Simulation summary

Zn4PbS5 (I-4m2, No. 119) was studied in LDA (remark: doubtful), where its electron effective mass equals 0.93 electron masses. Within PBE+D3(BJ), InAu (Pm-3m, No. 221) is found to have a density of states within about 0.2 eV of the Fermi level of 0.450 states/eV per atom. Within PBE+U, CrAg4NaO4 (Pmmn, No. 59) is found to have a lattice constant a of 6.959 Å, a lattice constant b of 8.326 Å and a lattice constant c of 5.219 Å. hexagonal gadolinia ((0001) plane strained biaxially by +1%) was studied in LDA (VWN), where its computed band gap equals 2.83 eV. As measured, unstrained Gd2O3 (cubic, Ia-3) has a band gap of 5.4 eV. Within GGA-PBEsol, Al2Ta3Ti3C4 (P-3m1, No. 164) is found to have a formation energy of -0.79 eV per atom. Al2InScN4 (Pm, No. 6) was studied in PET-OMat-S (machine-learned potential), where its volume equals 12.9 Å³ per atom. NiPtMn2 (P4/mmm, No. 123) was studied in GGA-PBEsol (remark: not the ground state), where its magnetic moment equals 2.02 μB per atom. W2VTiN2 (C2221, No. 20) was studied in r²SCAN, where its volume equals 11.5 Å³ per atom. Ga8P3As2Sb3 (Pm, No. 6) ((100) plane strained biaxially by +2.4%) was studied in GGA-PBE, where its energy relative to the unstrained cell equals 10.76 meV/atom and its mean in-plane stress, positive in tension equals 2.892 GPa. In2PAs (P3m1) (P3m1 order with 17% unlike pairs) was studied in GGA-PBEsol, where its formation energy equals -0.21 eV per atom. ZnCuS2 (P-4m2, No. 115) was studied in r²SCAN, where its density of states within about 0.2 eV of the Fermi level equals 0.673 states/eV per atom and its mean Fermi velocity equals 3.252 10⁵ m/s. Within r²SCAN, SnReS2Se2 (P3m1) is found to have a density of states within about 0.2 eV of the Fermi level of 0.384 states/eV per atom. Within PBE+U, Ba8EuB6N12 (Pm-3m) is found to have a magnetic moment of 0.26 μB per atom. Within GGA-PBEsol, ZnNiLa2Sb4 (P-4m2, No. 115) ((110) plane strained biaxially by -0.8%) is found to have a strain normal to the (110) plane of 0.644 %. SnSiO4 (P21, No. 4) (strained +0.75% in shear between [001] and [010]) was studied in r²SCAN, where its electron effective mass equals 0.57 electron masses. Within RPBE, HfZrTi2O8 (Pm) (remark: doubtful) is found to have a hole mass (harmonic mean over directions) of 2.696 m_e. Tl3SbTe3 (R3m, No. 160) (strained +1.5% in shear between [1-100] and [0001]) was studied in PW91, where its electron effective mass equals 0.20 electron masses. Within GGA-PBE, CoFe6 (C2/m, No. 12) ((001) plane strained biaxially by -0.8%) is found to have a computed band gap of 0.00 eV. Within r²SCAN, SnZn4SiO8 (I-4, No. 82) (remark: doubtful: it includes the strain energy of another functional's geometry) is found to have a formation energy of -1.92 eV per atom. BiSbCr2O6 (R3) was studied in HSE, where its computed band gap equals 1.83 eV. Within PBE+D3(BJ), MoTaAs2I2 (Cm, No. 8) (+1% uniaxial strain parallel to [010]) is found to have an energy relative to the unstrained cell of 0.855 meV/atom and a uniaxial stress, positive in tension of 1.282 GPa. Within PET-MAD-S 1.6 (machine-learned potential), bcc tungsten ((110) plane strained biaxially by +1.5%) is found to have a volume of 16.2 Å³ per atom. Experimentally, unstrained W (Im-3m) has a volume of 15.85 Å³/atom (298 K, diffraction). PbSiP2 (R3m, No. 160) (at p = 2 GPa) was studied in HSE, where its computed band gap equals 0.30 eV. ZrHf3O8 (P-4m2, No. 115) ((001) plane strained biaxially by -3%) was studied in HSE06@PBE, where its computed smallest direct gap equals 6.395 eV.